{"compound": "Ti4CrN5", "space_group": "R-3m", "method": "PBEsol", "atomic volume [Å^3/atom]": 9}
{"compound": "W4Cr9", "space_group": "R-3m", "system": "-2.4% biaxial strain in the (0001) plane", "method": "PBEsol", "atomic volume [Å^3/atom]": 12}
{"compound": "Ru6PtNi2", "space_group": "P-3m1", "system": "at 3 GPa", "method": "PET-OMat-S (machine-learned potential)", "atomic volume [Å^3/atom]": 13}
{"compound": "trüstedtite (trinickel tetraselenide)", "system": "+1.5% biaxial strain in the (001) plane", "method": "HSE12s", "atomic volume [Å^3/atom]": 17, "expt.": "unstrained Ni3Se4 (C2/m): volume 16.79 Å³/atom (diffraction)"}
{"compound": "VRhCoIr", "space_group": "Pmmm", "system": "-1.6% biaxial strain in the (001) plane", "method": "r2SCAN", "atomic volume [Å^3/atom]": 12}
{"compound": "MgNi4Zn3", "space_group": "P4/mmm", "method": "optB86b-vdW", "atomic volume [Å^3/atom]": 12}
{"compound": "PdSi (palladium monosilicide)", "space_group": "Pm-3m", "system": "at 3 GPa", "method": "OFR2", "atomic volume [Å^3/atom]": 14, "expt.": "PdSi (Pnma) at ambient pressure: volume 14.51 Å³/atom (diffraction)"}
{"compound": "AlPt2Ti", "space_group": "P4/mmm", "system": "-3% biaxial strain in the (001) plane", "method": "vdW-DF3-opt2", "atomic volume [Å^3/atom]": 14}
{"compound": "AsBiSe2Te", "space_group": "R-3m", "method": "HSE06+D3", "atomic volume [Å^3/atom]": 27}
{"compound": "BaO6RhSc", "space_group": "P-31c", "system": "-2% biaxial strain in the (0001) plane", "method": "PBEsol", "remark": "doubtful", "atomic volume [Å^3/atom]": 15}
{"compound": "Sb2Sc2Se3Te3", "space_group": "Pm", "system": "at 4 GPa", "method": "PBEsol", "atomic volume [Å^3/atom]": 25}
{"compound": "TaTiIr10", "space_group": "Pmmm", "system": "-1% biaxial strain in the (001) plane", "method": "PBEsol", "atomic volume [Å^3/atom]": 14}
{"compound": "HfO4Sn", "space_group": "Cc", "method": "SCAN", "atomic volume [Å^3/atom]": 29}
{"compound": "FeNi3S4", "space_group": "P-43m", "system": "+2% biaxial strain in the (001) plane", "method": "MACE-MPA-0 (machine-learned potential)", "atomic volume [Å^3/atom]": 17}
{"compound": "Hg2Zn2S3Te", "space_group": "R3m", "method": "Stillinger-Weber (force field)", "atomic volume [Å^3/atom]": 24}
{"compound": "As2OSc2Tl2", "space_group": "I4/mmm", "method": "rev-vdW-DF2", "atomic volume [Å^3/atom]": 23}
{"compound": "Ba5In", "space_group": "P4/mmm", "system": "+2% uniaxial strain along [100]", "method": "r2SCAN", "atomic volume [Å^3/atom]": 58}
{"compound": "C6H7N3OS", "space_group": "P21/c", "system": "at 3 GPa", "method": "rVV10", "atomic volume [Å^3/atom]": 9, "expt.": "C6H7N3OS (P21/c) at ambient pressure: volume 9.96 Å³/atom (294 K, diffraction)"}
{"compound": "Ti5Co4Al", "space_group": "P4/mmm", "method": "PET-OMat-S (machine-learned potential)", "atomic volume [Å^3/atom]": 14}
{"compound": "PtSn2Te6", "space_group": "P-3m1", "system": "-1.2% biaxial strain in the (10-10) plane", "method": "rev-vdW-DF2", "atomic volume [Å^3/atom]": 29}
{"compound": "GeInTi2", "space_group": "P4/mmm", "method": "PET-OMAD-S (machine-learned potential)", "atomic volume [Å^3/atom]": 17}
{"compound": "AgAl", "space_group": "Cmcm", "method": "r2SCAN", "atomic volume [Å^3/atom]": 17, "expt.": "AgAl (R-3m): volume 17.18 Å³/atom (diffraction)"}
{"compound": "LaY2ScP4", "space_group": "Imma", "system": "-2.25% biaxial strain in the (001) plane", "method": "PET-OMAD-S (machine-learned potential)", "atomic volume [Å^3/atom]": 22}
{"compound": "AgIn5", "space_group": "I4/mcm", "method": "HSE06", "atomic volume [Å^3/atom]": 25}